How well do first-principles methods describe C7H8CuN4S2 (P-1)?

### Volume
| source | value | notes |
|---|---|---|
| experiment | 11.05 Å³/atom | 100 K, diffraction |
| r2SCAN+D3(BJ) | 10.73 Å³/atom | calculated |
| CHGNet 0.3.0+D3(BJ) (machine-learned potential) | 9.917 Å³/atom | calculated |
| rVV10 | 10.91 Å³/atom | calculated |
| r2SCAN+rVV10 | 10.67 Å³/atom | calculated |
| HSE06+D3(BJ) | 10.8 Å³/atom | calculated |